Computed values

In experiments on unstrained Lu (P63/mmc), the density is 9.85 g/cm³ (at STP). In experiments on unstrained Lu (α, hP2, P63/mmc), a = 3.505, c = 5.549 Å (298 K). With PBEsol, we obtain for Lu in P6₃/mmc, hexagonal (uniaxial strain ∥ [0001]: +2%) a cell length a of 3.432 Å, a c lattice constant of 5.455 Å, a D_calc of 10.44 g/cc, a nearest-neighbor distance averaged over all atoms of 3.371 Å, a smallest first-neighbour distance of lutetium of 3.371 Å and a maximum distance from Lu to its first-shell neighbors of 3.432 Å.

As measured, unstrained AlN (P63mc) has a band gap of 6.28 eV. With HSE06+D3(BJ), we obtain for wurtzite AlN in P6₃mc, hexagonal (biaxial ε∥ = +0.5%, (101̄0) plane) a theoretical band gap of 5.50 eV.

Calculations on Mo₃NbN₄ in P4/mmm, tetragonal with r2SCAN+D3(BJ)-ATM yield a near-Fermi-level density of states (DOS, window half-width ≈ 0.2 eV) of 0.673 states/eV per atom.

Calculations on IrCu in P6̄m2, hexagonal with r2SCAN yield a ρ(300 K) of 23.0 uOhm cm.

Measurements on ZnTe (F-43m) at ambient pressure find a volume of 28.22 Å³/atom (diffraction). Calculations on ZnTe in F-43m (at 1.5 GPa) with PBE yield a volume of 29.0 A^3/atom.

In the lab, TiNiSi (Pnma) at ambient pressure shows a volume of 13.19 Å³/atom (diffraction). Calculations on half-Heusler TiNiSi (under 5 GPa) with PET-OMat-S (machine-learned potential) yield a volume of 14.0 A^3/atom.

Measurements on unstrained SiO2 (P42/mnm) find a thermal conductivity of 80 W/(m K) (single crystal, 295 K, time-domain thermoreflectance). Calculations on stishovite (SiO₂) (uniaxial strain ∥ [110]: -3.6%) with PBEsol yield a min. optical phonon freq. at Γ (imag. as negative) of 208.8 1/cm, a mean κ_lat (T = 300 K) of 100.7 W m-1 K-1, a basal-plane (⊥ c) lattice thermal conductivity at T = 300 K of 86.83 W m-1 K-1, a c-axis lattice thermal conductivity at 300 K of 128.3 W m-1 K-1 and an average κL at 300 K (isotopically pure) of 103.2 W m-1 K-1.

With PBEsol, we obtain for VZr₂CN₂ in I4mm, tetragonal a near-Fermi-level density of states (DOS, window half-width ≈ 0.2 eV) of 0.565 states/eV per atom, a spin polarization P close to the Fermi level of 18.75 % and a max. atomic spin moment ms of 0.402 μB.

Calculations on ordered Si₀.₅Ge₀.₅ in P3̄m1, trigonal with PET-OMat-S (machine-learned potential) yield a volume of 22.0 A^3/atom.

Experiment gives unstrained HfN (cubic, Fm-3m) a resistivity of 33 μΩ cm (298 K). Experiment gives unstrained HfN (rock-salt, Fm-3m) a resistivity of 33 μΩ cm (bulk, approximate). With PBEsol, we obtain for B1 HfN (uniaxial strain ∥ [001]: +3%) a min. optical phonon freq. at Γ (imag. as negative) of 419.4 1/cm, a 300 K lattice-scattering resistivity in the basal plane of 11.51 uOhm cm, a c-axis ρe-ph at 300 K of 16.60 uOhm cm, an e-ph coupling constant of 0.806 and a conduction-electron mean free path at 300 K of 5.344 nm.

Experimentally, Nb (Im-3m) has a shear modulus of 37.3 GPa (293 K), a Young's modulus of 103 GPa, a C11 of 253 GPa (bcc), a C12 of 134.5 GPa (bcc, single crystal, 300 K), a C44 of 28 GPa (bcc, single crystal, ultrasonic) and a Poisson's ratio of 0.39 (298 K). Calculations on bcc Nb with PBEsol yield a polycrystalline shear modulus in the Voigt-Reuss-Hill approximation of 31.55 GPa, a Hill-averaged Young's modulus of 89.53 GPa, an elastic constant C11 of 269.3 GPa, an elastic constant C12 of 140.5 GPa, an elastic constant C44 of 18.71 GPa and a Poisson's ratio from the Hill-averaged bulk and shear moduli of 0.419.

In experiments on unstrained LaCu2 (P6/mmm), the volume is 20.76 Å³/atom (diffraction). With PBE, we obtain for LaCu₂ in P6/mmm, hexagonal (uniaxial strain ∥ [0001]: +0.8%) a volume of 20.9 A^3/atom.